We ran MACE-MPA-0 (machine-learned potential) on PtNi3SiGe3 [Pm] and found that its compression modulus is 132 GPa. When LiAuSb [F-43m] (+3% uniaxial strain along [110]) is calculated with LDA, the volumetric mass density is 8.762 g/cm³, the nearest-neighbor distance averaged over all atoms is 2.712 Å, the shortest Sb–X distance (X in the first shell) is 2.711 Å, the distance from Sb to its farthest first-shell neighbor is 2.726 Å and the average lateral strain is -1.222 %. When InAuO [Cmme] is calculated with PBEsol, the volumetric mass density is 9.211 g/cm³, the nearest-neighbor distance averaged over all atoms is 2.119 Å, the lattice parameter a is 6.199 Å and the ⟨d⟩ from the Au site to its 2 NNs is 2.014 Å. We ran PBEsol on Hg4ZnSe5 [R3m] (ε_[0001] = -2%, uniaxial) and found that its lattice parameter a is 4.297 Å, its unit-cell parameter c is 51.49 Å, its volumetric mass density is 7.637 g/cm³, its nearest-neighbor distance averaged over all atoms is 2.584 Å, its shortest Zn–X distance (X in the first shell) is 2.429 Å and its distance from Zn to its farthest first-shell neighbor is 2.552 Å. When a sheet of ZrSe2 is calculated with PW91, the direction-averaged hole mass mh (harmonic mean) is 0.178 m0. When HfSnO4 [Cmmm] (+0.8% biaxial strain in the (100) plane) is calculated with PBE0@PBE, the theoretical direct gap Eg,dir is 4.558 eV. We ran revPBE on KGeAsI2 [P-6m2] (at 1.5 GPa) and found that its theoretical energy band gap is 0.00 eV. When W3TeO12 [Cm] (at 5 GPa) is calculated with PET-MAD-S 1.6 (machine-learned potential), the V/N is 13.4 Å³/atom. When InTe [P63/mmc] is calculated with HSE06, the theoretical direct gap Eg,dir is 0.850 eV. When InTe (P63/mmc) is measured, the band gap is 1.8 eV (film, 2 layers, scanning tunnelling spectroscopy). When a 2D sheet of Sb2Te3 is calculated with PBE, the nearest-neighbor distance averaged over all atoms is 2.927 Å, the thickness excluding van der Waals radii is 6.517 Å, the lattice parameter a is 4.296 Å, the b lattice parameter is 10.79 Å and the average distance from the Te site to its first coordination shell is 2.979 Å. We ran PBE on InFeO3 [R32] (ε_[0001] = -1.5%, uniaxial) and found that its magnetic moment per atom is 0.00 μB/atom. We ran PBE on Ca3Cu2O4Cl2 [I4/mmm] (-1% biaxial strain in the (001) plane) and found that its total energy per atom referenced to zero strain is 2.188 meV atom⁻¹ and its avg. in-plane stress (+ = tension) is -2.387 GPa. When Zn3InGaO6 [R3m] (+1.2% biaxial strain in the (0001) plane) is calculated with LDA, the V/N is 11.6 Å³/atom. When BePbSTe [R3m] (ε_[11-20] = +2.4%, uniaxial) is calculated with rev-vdW-DF2, the V/N is 23.2 Å³/atom. We ran SevenNet-0 (machine-learned potential) on KAuSeO6 [P312] and found that its c44 is 15.36 GPa, its Poisson's ratio from the Hill-averaged bulk and shear moduli is 0.332, its longitudinal sound velocity vl (polycrystalline) is 4.018 km/s, its transverse wave speed cT in a polycrystalline solid is 2.014 km/s and its θD^el is 268.3 K. When ZrSnO4 [Cmmm] (-3% biaxial strain parallel to (010)) is calculated with PBE, the theoretical energy band gap is 2.53 eV. We ran GFN1-xTB (tight binding) on In2PAs [R3m] (+2.4% biaxial strain parallel to (0001)) and found that its V/N is 28.0 Å³/atom. When MgZn3O4 [P3m1] (-2% biaxial strain parallel to (0001)) is calculated with rigid-ion Morse (force field), the total energy per atom referenced to zero strain is 5.525 meV atom⁻¹ and the avg. in-plane stress (+ = tension) is -3.905 GPa. We ran PBE on AgAlSSe [Cc] (+0.75% biaxial strain parallel to (010)) and found that its distance from Ag to its farthest first-shell neighbor is 2.697 Å and its strain perpendicular to the (010) plane is -0.683 %. When LaSi2NbO8 [I-4m2] (+2.4% biaxial strain in the (100) plane, other dimensions held) is calculated with PBEsol (remark: doubtful: the k-points may have missed a band edge, or a crossing of bands), the effective mass of electrons is 2.69 m0. When VNbCN [P4/mmm] (biaxially strained by +2.4% in the (001) plane, cell otherwise fixed) is calculated with PBEsol, the nearest-neighbor distance averaged over all atoms is 2.161 Å, the shortest V–X distance (X in the first shell) is 2.161 Å and the distance from V to its farthest first-shell neighbor is 2.177 Å. We ran PBE on WMoO6 [P21] (ε_[010] = -3%, uniaxial) and found that its total energy per atom referenced to zero strain is -0.395 meV atom⁻¹ and its σ_uniaxial (tensile > 0) is -0.443 GPa. When AlB3P4 [P-43m] (ε_[111] = +3%, uniaxial) is calculated with GFN1-xTB (tight binding), the V/N is 14.6 Å³/atom. When PbGeCSi [P3m1] (at 6 GPa) is calculated with LDA, the V/N is 17.6 Å³/atom.